compound	space group	system	theory	result	experimental value
T2-MgAl2C2	P-3m1	-	PBE	volume 11.6 Å³/atom	volume = 11.49 Å³/atom (298 K, diffraction)
monoclinic Bi1 Sb1 Te3	P2/m	2D slab, 1 layer thick	PBE+D3	mean electron mass 0.10 m_e	-